{"compound": "tetragonal Li2BrCl", "space_group": "P-4m2, tetragonal", "method": "HSE06 hybrid DFT", "calculated least direct gap [eV]": 6.44, "calculated band gap with spin-orbit coupling [eV]": 6.28, "calculated least direct gap with spin-orbit coupling [eV]": 6.28}
{"compound": "SiAsSe3", "space_group": "R-3", "method": "GW (G0W0@r2SCAN)", "calculated least direct gap [eV]": 2.18, "quasiparticle weight at valence top": 0.77, "quasiparticle weight at conduction bottom": 0.78, "calculated band gap with spin-orbit coupling [eV]": 2.01, "calculated least direct gap with spin-orbit coupling [eV]": 2.14}
{"compound": "rhombohedral Ga7Te10", "space_group": "R32, rhombohedral", "method": "HSE06 hybrid DFT", "calculated least direct gap [eV]": 1.61, "calculated band gap with spin-orbit coupling [eV]": 1.45, "calculated least direct gap with spin-orbit coupling [eV]": 1.55}
{"compound": "rhombohedral FeLa7Br12", "space_group": "R-3, rhombohedral", "method": "r2SCAN+rVV10", "calculated least direct gap [eV]": 0.37}
{"compound": "Sb2Te2Se", "space_group": "R3m", "experiment": "Sb2Te2Se (alloy, R-3m): band gap = 0.38 eV (4.2 K, infrared transmission), band gap = 0.42 eV (98 K, FTIR)", "method": "GW (G0W0@r2SCAN)", "calculated least direct gap [eV]": 0.65, "quasiparticle weight at valence top": 0.76, "quasiparticle weight at conduction bottom": 0.76, "calculated band gap with spin-orbit coupling [eV]": 0.26, "calculated least direct gap with spin-orbit coupling [eV]": 0.26}
{"compound": "monoclinic NaCs2As7", "space_group": "P2_1/c, monoclinic", "method": "HSE06 hybrid DFT", "calculated least direct gap [eV]": 2.16, "calculated band gap with spin-orbit coupling [eV]": 2.13}
{"compound": "monoclinic AuPdF6", "space_group": "P2_1/c, monoclinic", "method": "HSE06 hybrid DFT", "calculated least direct gap [eV]": 2.11}
{"compound": "monoclinic VTiKBr6", "space_group": "C2/c, monoclinic", "method": "HSE06 hybrid DFT", "calculated least direct gap [eV]": 2.21}